Computed values

Q: What does G0W0+BSE give for rhombohedral SbGaF6 (space group R-3)?
A: The binding energy of the lowest direct exciton is 0.928 eV, the energy of the lowest bright exciton is 5.782 eV and the refractive index at 589 nm with excitons is 1.723.

Q: What does LAK give for orthorhombic Be8HfTa3 (space group Fmmm)?
A: The computed band gap is 0.0 eV.

Q: What does r2SCAN+D3(BJ) give for trigonal Ge2Sn3S6Se4 (space group P3m1)?
A: The hole mass (harmonic mean over directions) is 0.529 m_e.

Task: estimate the r2SCAN+rVV10 result for trigonal TiMnTe4 (space group P-3m1) (-1.5% (0001) biaxial strain).
Answer: magnetic moment 0.5 μB per atom

Task: estimate the LDA result for Ta3TiC2Ge2 (space group P3m1).
Answer: volume 13 Å³ per atom

Q: What does rVV10 give for monoclinic SnTiPt2Se8 (space group P2/m)?
A: The formation energy is -0.5 eV per atom.

Task: estimate the SG4 result for hexagonal SrIr2In9 (space group P6/mmm) ((11-20) biaxial strain, ε∥ = +2.4%, ε⊥ = 0).
Answer: density of states within about 0.4 eV of the Fermi level 0.344 states/eV per atom

Q: What does GLLB-SC give for rhombohedral BeCd6Te7 (space group R3)?
A: The hole mass (harmonic mean over directions) is 0.231 m_e.

Q: What does r2SCAN+D3(BJ) give for triclinic C26H10N4 (space group P-1) (P = 2 GPa)?
A: The computed smallest direct gap is 0.561 eV.

Q: What does PBEsol give for orthorhombic SnSi4Ge5 (space group Imm2) (+2.25% shear, axes [100] and [001])?
A: The energy relative to the unstrained cell is 2.190 meV/atom and the shear stress is 1.374 GPa.

Q: What does PET-OMat-S (machine-learned potential) give for orthorhombic TaPt2 (space group Immm)?
A: The volume is 16 Å³ per atom.
Measurements on TaPt2 (Cmcm) find a volume of 15.90 Å³/atom (diffraction).

Q: What does r2SCAN give for rhombohedral FeMn3Ni3 (space group R3m) (-1.6% uniaxial strain parallel to [0001])?
A: The density of states within about 0.2 eV of the Fermi level is 1.430 states/eV per atom, the energy relative to the unstrained cell is 3.784 meV/atom and the uniaxial stress, positive in tension is -7.598 GPa.

Task: estimate the LAK result for orthorhombic Au2CdGeS4 (space group Pmn21) (remark: doubtful).
Answer: hole mass (harmonic mean over directions) 0.778 m_e

Task: estimate the PET-OMat-S (machine-learned potential) result for Sn3Pb4SeTe6 (space group C2/m).
Answer: lowest optical phonon at the zone centre (negative if imaginary) -72.76 cm⁻¹

Q: What does PBEsol+DMFT give for rhombohedral KTlMnSnI6 (space group R3) (in the TlAgMnSnI6 lattice)?
A: The computed band gap is 2.2 eV.

Task: estimate the r2SCAN result for β-AgAlO2 (+1% uniaxial strain parallel to [010]).
Answer: onset of strong absorption (10 per μm) 4.108 eV, reflectance at 589 nm 11.42 %, refractive index at 589 nm 2.014, extinction coefficient at 589 nm 0.104, refractive index at 193 nm 2.080 and extinction coefficient at 193 nm 0.538